With r2SCAN+rVV10, we obtain for CaMnCl6 in C2 an atomic volume of 25.7 Å3/atom.
With r2SCAN, we obtain for Pb5CdSe6 in C2/m, #12 an atomic volume of 28.4 Å3/atom.
With PET-MAD-S 1.6+D3(BJ) (machine-learned potential), we obtain for Rb2NaRhF6 in Fm-3m, #225 an atomic volume of 14.9 Å3/atom. When Rb2NaRhF6 (Fm-3m) is measured, the volume is 15.31 Å³/atom (diffraction).
Calculations on KClF2 in R-3m with PBEsol yield an atomic volume of 23.0 Å3/atom.
With SevenNet-l3i5 (machine-learned potential), we obtain for Cu4Zn5 in I4/mmm (remark: doubtful: it relaxed to a cell whose proportions differ from the given one's by over 8%) an atomic volume of 13.2 Å3/atom.
Calculations on Ta4FeZn in P4/mcc, #124 with PBEsol yield an atomic volume of 15.9 Å3/atom.
With r2SCAN, we obtain for MgZnO2 in P3m1 an atomic volume of 11.8 Å3/atom.
With PBEsol, we obtain for MgHg4SeTe4 in Imm2 an atomic volume of 32.9 Å3/atom.
Calculations on CaAl2Te4 in I422, #97 with HSE06 yield an atomic volume of 31.7 Å3/atom.
With PBEsol, we obtain for Rb4O8I3Cl in Imm2, #44 an atomic volume of 20.6 Å3/atom.
Calculations on WMoIrAg in Pmm2, #25 with PBEsol yield an atomic volume of 15.2 Å3/atom.
Calculations on Cr6GaGe in Pm-3, #200 with PBEsol yield an atomic volume of 11.6 Å3/atom.
Calculations on hafnium disulphide in Fd-3m, #227 with HSE06 yield an atomic volume of 23.3 Å3/atom.
With r2SCAN, we obtain for Pd3Au2Al in Cmmm, #65 an atomic volume of 15.5 Å3/atom.
With MACE-MPA-0 (machine-learned potential), we obtain for WNi3Zn2 in P4/mmm, #123 an atomic volume of 12.5 Å3/atom.
Calculations on Co4Pt in I4/m, #87 with PET-OMat-S (machine-learned potential) yield an atomic volume of 11.9 Å3/atom.